Computed values

- ZnMn₂Te₄ (Fd3̄m, no. 227), -0.75% biaxial strain in the (111) plane: PBE a-axis length 11.46 Å, volumetric mass density 6.057 g/cm³, mean NN distance 2.687 Å, shortest bond length from Zn to its first coordination sphere 2.655 Å, distance from Zn to its farthest first-shell neighbor 2.661 Å, out-of-plane strain normal to (111) 0.600 % [experiment: unstrained ZnMn2Te4 (spinel, Fd-3m): a = 11 Å (sample contains ZnTe and unknown impurity, X-ray diffraction)]
- ordered WS₀.₂₅Se₁.₇₅ (P3m1, no. 156), +1.6% biaxial strain in the (0001) plane: rev-vdW-DF2 a-axis length 3.338 Å, c 25.83 Å, volumetric mass density 8.798 g/cm³, mean NN distance 2.536 Å, shortest bond length from Se to its first coordination sphere 2.552 Å, distance from Se to its farthest first-shell neighbor 2.560 Å
- HfZrTiN₃ (P3m1, no. 156): PBE a-axis length 3.170 Å, c 7.711 Å, volumetric mass density 8.901 g/cm³, mean NN distance 2.215 Å
- PdAu₂ (Cmcm, no. 63): PBE a-axis length 4.071 Å, length of lattice vector b 12.22 Å, c 4.095 Å, volumetric mass density 16.31 g/cm³, mean NN distance 2.866 Å
- ordered MoSe₀.₂₅Te₁.₇₅ (Pm, no. 6), -0.5% uniaxial strain along [100]: PBE+D3(BJ) a-axis length 6.281 Å, length of lattice vector b 3.430 Å, c 13.19 Å, volumetric mass density 7.965 g/cm³, mean NN distance 2.677 Å, shortest bond length from Se to its first coordination sphere 2.516 Å
- Co₄NiSi₁₀ (I4/m, no. 87), -2.25% biaxial strain in the (001) plane: PBEsol a-axis length 8.218 Å, c 5.482 Å, volumetric mass density 5.161 g/cm³, mean NN distance 2.287 Å, shortest bond length from Ni to its first coordination sphere 2.313 Å, distance from Ni to its farthest first-shell neighbor 2.313 Å
- GeSiO4 (Cmmm): PBEsol a-axis length 6.062 Å, length of lattice vector b 6.129 Å, c 2.785 Å, volumetric mass density 5.286 g/cm³, mean NN distance 1.809 Å
- TaNbMo2Al12 (Pmmm), -2.4% uniaxial strain along [100]: r2SCAN a-axis length 3.701 Å, length of lattice vector b 7.763 Å, c 8.435 Å, volumetric mass density 5.410 g/cm³, mean NN distance 2.670 Å, shortest bond length from Mo to its first coordination sphere 2.608 Å
- BaPbZr₂O₆ (I4mm, no. 107), +0.8% biaxial strain in the (001) plane: PBEsol a-axis length 5.929 Å, c 8.371 Å, volumetric mass density 7.031 g/cm³, mean NN distance 2.189 Å, shortest bond length from O to its first coordination sphere 2.015 Å, distance from O to its farthest first-shell neighbor 2.170 Å
- BiI₃ (P3̄, no. 147): PBE+D3(BJ) a-axis length 7.509 Å, c 22.24 Å, volumetric mass density 5.410 g/cm³, mean NN distance 3.089 Å, shortest bond length from Bi to its first coordination sphere 3.088 Å, distance from Bi to its farthest first-shell neighbor 3.101 Å [experiment: a = 7.498, c = 20.676 Å (diffraction); BiI3 (R-3): density 5.778 g/cm³ (293 K)]
- TiVSi₄ (F222, no. 22), at 1.5 GPa: PBE a-axis length 4.677 Å, length of lattice vector b 8.094 Å, c 8.441 Å, volumetric mass density 4.389 g/cm³, mean NN distance 2.495 Å, shortest bond length from Ti to its first coordination sphere 2.514 Å
- La₂Co₃ (Cmce, no. 64), +2.4% uniaxial strain along [001]: PBEsol a-axis length 4.670 Å, length of lattice vector b 10.00 Å, c 7.766 Å, volumetric mass density 8.324 g/cm³, mean NN distance 2.567 Å, shortest bond length from Co to its first coordination sphere 2.335 Å [experiment: La2Co3 (Cmce): a = 4.853, b = 10.35, c = 7.801 Å (diffraction, on the paper's own axes)]
- Nb2CN (R-3m), +0.5% biaxial strain in the (10-10) plane: PBEsol a-axis length 3.122 Å, c 15.42 Å, volumetric mass density 8.072 g/cm³, mean NN distance 2.188 Å, shortest bond length from C to its first coordination sphere 2.162 Å, distance from C to its farthest first-shell neighbor 2.167 Å
- Cs3MgCo2F9 (P63/mmc): PBE+U a-axis length 6.151 Å, c 14.85 Å
- ordered MnSe₀.₅Te₀.₅ (P6̄m2, no. 187): PBEsol a-axis length 3.811 Å, c 6.236 Å, volumetric mass density 6.701 g/cm³, mean NN distance 2.661 Å
- ordered AlP₀.₅As₀.₅ (P3m1, no. 156): LDA a-axis length 3.911 Å, c 19.15 Å, volumetric mass density 3.139 g/cm³, mean NN distance 2.381 Å, shortest bond length from P to its first coordination sphere 2.354 Å, distance from P to its farthest first-shell neighbor 2.379 Å
- MnP-type NiSi, +2% uniaxial strain along [001]: PBE a-axis length 5.163 Å, length of lattice vector b 3.333 Å, c 5.715 Å, volumetric mass density 5.861 g/cm³, mean NN distance 2.291 Å, shortest bond length from Ni to its first coordination sphere 2.291 Å [experiment: NiSi (Pnma): a = 5.182, b = 3.334, c = 5.619 Å (powder X-ray diffraction, on the paper's own axes); unstrained NiSi (orthorhombic, Pnma): density 5.97 g/cm³ (calculated from X-ray lattice constants)]
- wurtzite AlSb (P63mc), +0.8% biaxial strain in the (0001) plane: PBEsol a-axis length 4.385 Å, c 7.130 Å, volumetric mass density 4.161 g/cm³, mean NN distance 2.681 Å, shortest bond length from Sb to its first coordination sphere 2.681 Å, distance from Sb to its farthest first-shell neighbor 2.681 Å [experiment: unstrained AlSb (F-43m): density 4218 kg/m³, or 4.218 g/cm³ (298 K)]
- Nb6WC2N5 (P3m1), +1.5% biaxial strain in the (0001) plane: PBEsol a-axis length 2.991 Å, c 19.84 Å, volumetric mass density 9.025 g/cm³, mean NN distance 2.211 Å, shortest bond length from Nb to its first coordination sphere 2.204 Å, distance from Nb to its farthest first-shell neighbor 2.311 Å
- LaYV₂O₈ (I4̄m2, no. 119): PBEsol a-axis length 7.272 Å, c 6.370 Å, volumetric mass density 4.513 g/cm³, mean NN distance 1.823 Å, shortest bond length from O to its first coordination sphere 1.710 Å, distance from O to its farthest first-shell neighbor 1.716 Å
- NdFe4Ni4Al4 (I4/mmm): PBE a-axis length 8.466 Å, c 4.960 Å
- LaYTe6 (Amm2), +0.8% biaxial strain in the (001) plane: PBE+D3(BJ) a-axis length 4.354 Å, length of lattice vector b 4.352 Å, c 25.51 Å, volumetric mass density 6.825 g/cm³, mean NN distance 3.137 Å, shortest bond length from La to its first coordination sphere 3.233 Å
- YBaCuFeO₅ (P4mm, no. 99), +2.4% biaxial strain in the (001) plane: PBEsol a-axis length 3.948 Å, c 7.366 Å, volumetric mass density 6.155 g/cm³, mean NN distance 2.089 Å, shortest bond length from O to its first coordination sphere 1.830 Å, distance from O to its farthest first-shell neighbor 2.003 Å [experiment: unstrained YBaCuFeO5 (P4mm): a = 3.871, c = 7.663 Å (powder XRD)]
- BaZrGe₂ (Pmn2₁, no. 31): LDA a-axis length 3.879 Å, length of lattice vector b 8.665 Å, c 5.495 Å, volumetric mass density 6.722 g/cm³, mean NN distance 2.763 Å, shortest bond length from Ge to its first coordination sphere 2.597 Å
- pyrite-type RuO₂, at 3 GPa: PBEsol a-axis length 4.803 Å, volumetric mass density 7.976 g/cm³, mean NN distance 1.967 Å [experiment: RuO2 (Pa-3) at ambient pressure: a = 4.859 Å (time-of-flight neutron powder diffraction); RuO2 (tetragonal, P42/mnm) at ambient pressure: density 6970 kg/m³, or 6.97 g/cm³ (298 K)]
- ZrTiSi2 (Pmmm), at 12 GPa: r2SCAN a-axis length 3.723 Å, length of lattice vector b 3.827 Å, c 4.191 Å, volumetric mass density 5.431 g/cm³, mean NN distance 2.669 Å, shortest bond length from Ti to its first coordination sphere 2.669 Å
- Li₄In₂SbAs (P4/mmm, no. 123): PBEsol a-axis length 4.599 Å, c 7.040 Å, volumetric mass density 5.065 g/cm³, mean NN distance 2.863 Å
- GeO2 (P63/mmc): r2SCAN a-axis length 5.606 Å, c 9.157 Å, volumetric mass density 2.789 g/cm³, mean NN distance 1.716 Å, shortest distance between germanium and a neighbouring atom 1.716 Å [experiment: GeO2 (tetragonal, P42/mnm): density 6.24 g/cm³]
- Al₂NP (P6̄m2, no. 187): PBE+D3(BJ) a-axis length 3.604 Å, c 6.839 Å, volumetric mass density 2.136 g/cm³, mean NN distance 2.081 Å
- Sn2S3Se (Pmc21), +1% uniaxial strain along [010]: PBE+D3(BJ) a-axis length 3.702 Å, length of lattice vector b 6.480 Å, c 11.78 Å, volumetric mass density 4.848 g/cm³, mean NN distance 2.610 Å, shortest bond length from S to its first coordination sphere 2.587 Å
- AgBi₂Sb₂ (P3̄m1, no. 164), at 2 GPa: PBE a-axis length 3.330 Å, c 27.69 Å, volumetric mass density 9.610 g/cm³, mean NN distance 3.189 Å, mean distance between the bismuth site and the 12 closest atoms 3.381 Å
- Co₂ZnO₃ (C2/m, no. 12), no spin: PBE a-axis length 12.92 Å, length of lattice vector b 2.961 Å, c 2.961 Å, volumetric mass density 6.966 g/cm³, mean NN distance 2.010 Å